DFT results

With HSE06+D3(BJ), we obtain for LiS$_{8}$ [P$\bar{1}$] (under 6 GPa) (remark: without LO-TO splitting) a highest zone-center phonon of 759 cm⁻¹.

With LDA, we obtain for hexagonal BaBr$_{2}$ (under uniaxial strain of -1.5% in the [1$\bar{1}$00] direction) a volume of 31.3 Å³ per atom. In experiments on unstrained BaBr2 (Pnma), the volume is 33.90 Å³/atom (diffraction).

Calculations on NiAsTe [P3m1] with BEEF-vdW yield a bulk modulus of 40 GPa.

With r2SCAN, we obtain for AuAgI$_{2}$ [C2/m] a mean electronic relative permittivity of 4.984 and a long-wavelength refractive index (mean over directions) of 2.232.

With HSE06+D3(BJ), we obtain for Br$_{4}$ICl$_{3}$ [Imm2] (remark: doubtful: it relaxed to a cell whose proportions differ from the given one's by over 8%) a volume of 30.5 Å³ per atom.

With r²SCAN+D3(BJ), we obtain for Ga$_{4}$N$_{2}$PAs [I$\bar{4}$2m] a calculated band gap of 0.00 eV.

Calculations on InTl$_{3}$Fr$_{2}$Cl$_{6}$ [Amm2] with HISS+SOC yield a calculated band gap of 3.34 eV.

Calculations on CsRb2InCl4 [P2/m] with LDA (remark: doubtful) yield a hole mass (harmonic mean over directions) of 1.592 m_e.